First-principles data

1. HfZr4Zn3 (space group P4/mmm), Lu substituting for Zr (next to 4 Hf, 4 Zn and 4 Zr), 1 in 16: GGA-PBEsol lattice constant a 3.161 Å, lattice constant c 15.24 Å, mean distance from the doped site to its 12 nearest neighbours 3.093 Å, change in volume per atom 0.517 %
2. CuYBaSe₃ (space group No. 63): r²SCAN lattice constant a 4.168 Å, lattice constant b 14.02 Å, lattice constant c 10.65 Å
3. AcOBr (space group No. 129): r²SCAN lattice constant a 4.308 Å, lattice constant c 7.598 Å, density 7.607 g/cm³, mean distance to the nearest neighbour 2.793 Å, mean distance from Br to its 18 nearest neighbours 3.733 Å; vs lab value: a = 4.29, c = 7.42 Å (PbFCl type), density 7.9 g/cm³ (tetragonal, 298 K)
4. HgKC₂N₂I (space group No. 63), In dopant on a Hg site, 1 of 6 replaced: r²SCAN lattice constant a 4.457 Å, lattice constant b 16.56 Å, lattice constant c 9.452 Å, mean distance from the doped site to its 2 nearest neighbours 2.440 Å, change in volume per atom -0.054 %
5. SnMn₄Sb₃ (space group No. 187), Pb dopant on a Sn site, 1 of 4 replaced: GGA-PBEsol lattice constant a 4.005 Å, lattice constant c 10.86 Å, mean distance from the doped site to its 6 nearest neighbours 2.732 Å, change in volume per atom 0.649 %
6. monoclinic WP₂: r²SCAN lattice constant a 8.483 Å, lattice constant b 3.190 Å, lattice constant c 7.475 Å, β of the conventional cell 119.3 °; vs lab value: a = 8.49, b = 3.162, c = 7.456 Å (alpha, monoclinic OsGe2-type, single crystal, single-crystal X-ray diffraction, on the paper's own axes)
7. Ti₄GeC₂P (space group No. 187): r²SCAN lattice constant a 3.140 Å, lattice constant c 12.15 Å
8. IrFe₃ (space group No. 123): r²SCAN lattice constant a 4.170 Å, lattice constant c 2.930 Å
9. Al₃Ga₃P₅As (space group No. 3), Ge dopant on an Al site (next to 1 As and 3 P), 1 of 6 replaced: r²SCAN lattice constant a 5.540 Å, lattice constant b 5.526 Å, lattice constant c 8.633 Å, mean distance from the doped site to its 4 nearest neighbours 2.420 Å, change in volume per atom 0.308 %
10. InSb₃SeTe₅ (space group No. 160): r²SCAN+D3(BJ) lattice constant a 4.223 Å, lattice constant c 60.59 Å
11. rock-salt SrO (space group Fm-3m), Ti substituting for Sr, 1 in 16: GGA-PBEsol lattice constant a 5.073 Å, mean distance from the doped site to its 6 nearest neighbours 2.272 Å, change in volume per atom -3.537 %
12. NbS (space group No. 156), F dopant on a S site, 1 of 18 replaced: r²SCAN lattice constant a 3.282 Å, lattice constant c 3.340 Å, mean distance from the doped site to its 6 nearest neighbours 2.586 Å, change in volume per atom -0.319 %
13. Ga₂MoTa₃C₂ (space group No. 156), Ge dopant on a Ga site (next to 6 Ga and 6 Ta), 1 of 8 replaced: r²SCAN lattice constant a 3.127 Å, lattice constant c 13.18 Å, mean distance from the doped site to its 12 nearest neighbours 2.949 Å, change in volume per atom -0.095 %
14. Be₂PN₃ (space group No. 36), Sb dopant on a P site, 1 of 6 replaced: r²SCAN lattice constant a 8.559 Å, lattice constant b 4.928 Å, lattice constant c 4.633 Å, mean distance from the doped site to its 4 nearest neighbours 1.931 Å, change in volume per atom 4.263 %
15. In2NP (space group P3m1): r²SCAN lattice constant a 3.851 Å, lattice constant c 19.00 Å
16. FeRb₂I₄ (space group No. 4): r²SCAN lattice constant a 7.789 Å, lattice constant b 8.295 Å, lattice constant c 10.34 Å
17. GaAl5P5As (space group Pm), Si substituting for P (site 1 of 5), 1 in 10: r²SCAN lattice constant a 6.744 Å, lattice constant b 3.900 Å, lattice constant c 9.634 Å, mean distance from the doped site to its 4 nearest neighbours 2.434 Å, change in volume per atom 1.143 %
18. GaCu₃Ca₂ (space group No. 194): r²SCAN lattice constant a 5.355 Å, lattice constant c 8.540 Å, density 5.332 g/cm³, mean distance to the nearest neighbour 2.773 Å, shortest distance between two atoms 2.631 Å
19. Ni₄MgAs₂ (space group No. 136): r²SCAN lattice constant a 7.131 Å, lattice constant c 3.657 Å, density 7.303 g/cm³, mean distance to the nearest neighbour 2.375 Å, shortest distance between two atoms 2.311 Å
20. InGa3Se2S2 (space group P-3m1), Ge substituting for Ga (next to 1 Ga and 3 Se), 1 in 18: r²SCAN+D3(BJ) lattice constant a 3.736 Å, lattice constant c 32.11 Å, mean distance from the doped site to its 4 nearest neighbours 2.531 Å, change in volume per atom 0.413 %
21. Au₂RbCsSSe (space group No. 6): HSE lattice constant a 5.811 Å, lattice constant b 5.306 Å, lattice constant c 15.07 Å, density 5.170 g/cm³, mean distance to the nearest neighbour 2.727 Å, mean distance from Au to its 4 nearest neighbours 2.646 Å
22. Hf2Si (space group I4/mcm), Zn substituting for Si, 1 in 8: r²SCAN lattice constant a 6.575 Å, lattice constant c 5.178 Å, mean distance from the doped site to its 10 nearest neighbours 2.771 Å, change in volume per atom 0.669 %
23. In₄N₂PSb (space group No. 1): r²SCAN lattice constant a 3.831 Å, lattice constant b 6.922 Å, lattice constant c 7.052 Å, density 5.974 g/cm³, mean distance to the nearest neighbour 2.304 Å, mean distance from Sb to its 4 nearest neighbours 2.752 Å
24. In₃Pd₁₂Hf (space group No. 123): r²SCAN lattice constant a 3.986 Å, lattice constant c 16.06 Å